DFT results

Task: estimate the LDA result for orthorhombic GaAlZnSe4 (Imma, orthorhombic).
Answer: hole effective mass (harmonic mean over directions) 0.517 m₀

Task: estimate the r²SCAN result for neutral antisite Zn on the Hg sublattice (Zn_Hg) in tetragonal ZnHgCd2S4 (I-4, tetragonal) (32-atom cell, from the pure elements).
Answer: defect formation energy -1.43 eV

Task: estimate the HSE result for hexagonal Sc2MgN (10-10) (P6_3/mmc, hexagonal) (5.5 Å film) (remark: doubtful).
Answer: D(E) averaged from about 0.2 eV below to about 0.2 eV above EF 0.538 states/eV per atom

Task: estimate the PET-MAD-S 1.6 (machine-learned potential) result for ScPdAuAg (I-4m2) (remark: doubtful: it relaxed to a cell whose proportions differ from the given one's by over 8%).
Answer: ΔEf -0.64 eV atom⁻¹

Task: estimate the GGA-PBEsol result for a (001)-oriented film of CrRaS2 (about 9 Å thick (on the ordered crystal's own axes), with Se for the outermost S).
Answer: total magnetic moment per atom 0.99 μ_B/atom

Q: What does HSE give for orthorhombic PdSr2 (001) (Pnma, orthorhombic) (4.8 Å film)?
A: The computed band gap Eg is 0.00 eV.

Q: What does PET-OMat-S+D3(BJ) (machine-learned potential) give for zinc-blende ZnS (F-43m, cubic)?
A: The atomic volume is 19.5 A^3/atom.
Experimentally, it has a volume of 19.78 Å³/atom (diffraction).

Q: What does HSE give for monoclinic Cd2SrK2O4 (010) (C2/m, monoclinic) (3.7 Å film)?
A: The VBM depth below vacuum is 3.95 eV.

Task: estimate the AM05 result for Pb at the Pt position (Pb_Pt) in cubic Bi2Pt3Se2 (I2_13, cubic) (1 in 12) (remark: doubtful: it includes the strain energy of another functional's geometry).
Answer: substitution energy 1.47 eV

Q: What does r²SCAN give for rhombohedral CuO2Br (11-20) (R-3m, rhombohedral) (6.3 Å film) (remark: doubtful: it includes the strain energy of another functional's geometry)?
A: The surface energy per unit area is 0.58 J/m^2.

Q: What does WC give for rhombohedral HgK4P2 (11-20) (R-3m, rhombohedral) (11.2 Å film)?
A: The E_vac − E_CBM is 1.27 eV.

Task: estimate the rVV10 result for U2Ir2Sn (P4/mbm) (remark: doubtful).
Answer: ΔEf -0.57 eV atom⁻¹